r²SCAN+D3(BJ) predicts that CBrN (space group Pmmn) (2 GPa) has a lowest zone-centre optic mode frequency (negative when imaginary) of 71.55 1/cm. DFT-LDA predicts that In2GeCl2Br2 (space group Immm) has a calculated VBM–CBM gap of 1.7 eV. hybrid DFT (HSE06) predicts that BaSrCu2Ga2 (space group P-3m1) has a lowest zone-centre optic mode frequency (negative when imaginary) of 54.70 1/cm. DFT (r2SCAN) gives VCrIr3Mn3 (space group P-6m2) (+2% uniaxial strain along [11-20]) (remark: without LO-TO splitting) an ω_max(Γ) of 277 1/cm. hybrid DFT (HSE06) predicts that Ba2ScBiO6 (space group R-3) (remark: doubtful: the cell is unstable against strain in DFT) has an isotropic shear modulus μ (Hill approximation) of 88.70 GPa, a Hill Young's modulus E_H of 219.6 GPa, a single-crystal elastic constant C11 of 257.6 GPa, a single-crystal elastic constant C12 of 80.59 GPa, a single-crystal elastic constant C13 of 80.88 GPa and a single-crystal elastic constant C33 of 257.0 GPa. r²SCAN+rVV10 predicts that eta-manganese(II) nitride ((001) in-plane biaxial strain of -1.5%) has an atomic volume of 10 Å3/atom. When AgTi (P4/nmm) is measured, the formation enthalpy is -3.199 kJ/mol, or -0.01658 eV/atom (powder, direct synthesis calorimetry). LAK predicts that B11 AgTi (space group P4/nmm) (remark: doubtful: it includes the strain energy of another functional's geometry) has a formation energy from the elements of 0.0 eV atom⁻¹. hybrid DFT (HSE06) gives BaMg2As2O8 (space group R-3) (at 4.5 GPa) a calculated lowest direct bandgap of 5.753 eV. LAK predicts that Ti2InSi (space group P4/mmm) has an electronic DOS in a window of about ±0.2 eV centered on the Fermi energy of 0.481 states/eV per atom. DFT-LDA predicts that ordered YP0.25Sb0.75 (space group Cmmm) has an atomic volume of 26 Å3/atom. MS-B86bl gives Pt3C (space group R-3c) an atomic volume of 13 Å3/atom. DFT (r2SCAN) predicts that RbAgS (space group P4/nmm) has a formation energy from the elements of -0.7 eV atom⁻¹. PET-OMat-S (machine-learned potential) gives In3Ga4NAs6 (space group Cm) a formation energy from the elements of -0.2 eV atom⁻¹. rev-vdW-DF2 gives Pb2SnSTeSe (space group C2) (remark: doubtful: the cell and its end members may not have kept one structure) a mixing enthalpy with respect to Imm2 Pb2SnSSe2 and Imm2 Pb2SnSTe2 of 11.51 meV per atom. AM05 gives InMnSn (space group P4/nmm) an atomic volume of 20 Å3/atom. hybrid DFT (HSE06) gives YRu (space group Pm-3m) an electronic DOS in a window of about ±0.2 eV centered on the Fermi energy of 0.488 states/eV per atom, an average electron speed at the Fermi level of 9.156 10⁵ m/s, an isotropic shear modulus μ (Hill approximation) of 54.11 GPa, a Hill Young's modulus E_H of 141.1 GPa, a single-crystal elastic constant C11 of 227.2 GPa and a single-crystal elastic constant C12 of 66.23 GPa.